DFT results

Formula, Space group, System, experimental value, Theory, Remark, Result
β-cristobalite silica, I4̄2d, biaxially strained by -3% in the (001) plane, "unstrained SiO2 (β-cristobalite, I-42d): a = 5.07, c = 7.17 Å", DFT-r2SCAN, doubtful, unit-cell parameter c 7.406 Å; strain perpendicular to the (001) plane 1.113 %
Al3 As2 P1, P3m1, biaxially strained by -2% in the (101̄0) plane, -, DFT-PBEsol, -, unit-cell parameter c 9.531 Å; ρ 3.362 g cm⁻³; mean nearest-neighbor separation 2.390 Å; shortest Al–X distance (X in the first shell) 2.346 Å; distance from aluminum to the furthest atom in its first coordination sphere 2.436 Å; strain perpendicular to the (101̄0) plane 1.448 %
RbN3, P4/mmm, +1.5% biaxial strain in the (100) plane, "unstrained RbN3 (tetragonal F5_2, I4/mcm): density = 2.787 g/cm³", DFT-r2SCAN, -, unit-cell parameter c 5.656 Å; ρ 2.660 g cm⁻³; mean nearest-neighbor separation 1.667 Å; shortest N–X distance (X in the first shell) 1.183 Å; distance from nitrogen to the furthest atom in its first coordination sphere 1.183 Å
Br1 K1 O3, R3m, at 1.5 GPa, "Br1 K1 O3 (R3m) at ambient pressure: a = 6.011, c = 8.152 Å", DFT-r2SCAN, doubtful, unit-cell parameter c 7.925 Å
ordered AlP₀.₅Sb₀.₅, P4̄m2, -2% axial strain in the [100] direction, -, DFT-PBEsol, -, unit-cell parameter c 5.870 Å; ρ 3.545 g cm⁻³; mean nearest-neighbor separation 2.458 Å; shortest Sb–X distance (X in the first shell) 2.600 Å; distance from antimony to the furthest atom in its first coordination sphere 2.610 Å; average strain perpendicular to the loading direction 0.512 %
silver bifluoride (AgHF₂), R3̄m, -, -, DFT-PBEsol, doubtful, unit-cell parameter c 14.05 Å
tetragonal lead titanate, P4mm, at 4 GPa, "PbTiO3 (P4mm) at ambient pressure: density = 7.94 g/cm³; PbTiO3 (tetragonal perovskite type, P4mm) at ambient pressure: a = 3.896, c = 4.136 Å", DFT-PBEsol, doubtful, unit-cell parameter c 4.001 Å; ρ 8.374 g cm⁻³; ΔV/V0 -4.498 %
Al1 B1 N2, P3m1, biaxially strained by -1.2% in the (101̄0) plane, -, DFT-PBEsol, -, unit-cell parameter c 4.613 Å; ρ 3.375 g cm⁻³; mean nearest-neighbor separation 1.628 Å; shortest N–X distance (X in the first shell) 1.507 Å; distance from nitrogen to the furthest atom in its first coordination sphere 1.872 Å; strain perpendicular to the (101̄0) plane 0.907 %
Ag1 Ca1 F1 Te1, P4/nmm, -, -, DFT-PBEsol, doubtful, unit-cell parameter c 9.488 Å
infinite-layer CaCuO₂, -, biaxially strained by +1% in the (100) plane, "unstrained CaCuO2 (tetragonal, P4/mmm): a = 3.85, c = 3.16 Å", DFT-PBEsol, -, unit-cell parameter c 3.180 Å; ρ 4.841 g cm⁻³; mean nearest-neighbor separation 2.050 Å; shortest O–X distance (X in the first shell) 1.897 Å; distance from oxygen to the furthest atom in its first coordination sphere 1.928 Å; strain perpendicular to the (100) plane -0.588 %
3R-CaSi2, R-3m, -1.2% uniaxial strain along [11-20], "unstrained CaSi2 (3-layer polytype, R-3m): a = 3.825, c = 15.882 Å (powder X-ray diffraction); unstrained CaSi2 (C12, R-3m): density = 2.5 g/cm³", DFT-PBEsol, -, unit-cell parameter c 15.69 Å; ρ 2.452 g cm⁻³; mean nearest-neighbor separation 2.613 Å; shortest Ca–X distance (X in the first shell) 3.051 Å; distance from calcium to the furthest atom in its first coordination sphere 3.102 Å; average strain perpendicular to the loading direction 0.257 %
C2 Hf1 Si1, P4̄m2, -1% axial strain in the [100] direction, -, DFT-PBEsol, -, unit-cell parameter c 4.817 Å; ρ 7.444 g cm⁻³; mean nearest-neighbor separation 1.984 Å; shortest C–X distance (X in the first shell) 1.931 Å; distance from carbon to the furthest atom in its first coordination sphere 2.134 Å; average strain perpendicular to the loading direction 0.242 %
Ga2 Y1, P6/mmm, -, "a = 4.197, c = 4.094 Å (polycrystal, powder X-ray diffraction)", DFT-PBEsol, -, unit-cell parameter c 4.038 Å; ρ 6.263 g cm⁻³; mean nearest-neighbor separation 2.648 Å
sodium bifluoride (NaHF₂), R3̄m, -, "a = 3.468, c = 13.76 Å (CsCl2I type, 298 K), density = 2.14 g/cm³", DFT-r2SCAN, -, unit-cell parameter c 13.75 Å; ρ 2.248 g cm⁻³; mean nearest-neighbor separation 1.422 Å
MgZnO2, R-3m, -0.75% biaxial strain in the (11-20) plane, -, DFT-PBEsol, -, unit-cell parameter c 14.51 Å; ρ 5.347 g cm⁻³; mean nearest-neighbor separation 2.096 Å; shortest Zn–X distance (X in the first shell) 2.123 Å; distance from zinc to the furthest atom in its first coordination sphere 2.139 Å; strain perpendicular to the (112̄0) plane 0.524 %
AlB2-type yttrium diboride, P6/mmm, biaxially strained by +1.5% in the (101̄0) plane, "unstrained YB2 (AlB2 type, P6/mmm): density = 5.07 g/cm³ (calculated from lattice constants, X-ray density); unstrained YB2 (P6/mmm): a = 3.29, c = 3.835 Å (diffraction)", DFT-PBEsol, -, unit-cell parameter c 3.878 Å; ρ 5.046 g cm⁻³; mean nearest-neighbor separation 2.149 Å; shortest B–X distance (X in the first shell) 1.871 Å; distance from boron to the furthest atom in its first coordination sphere 1.915 Å; strain perpendicular to the (101̄0) plane -0.510 %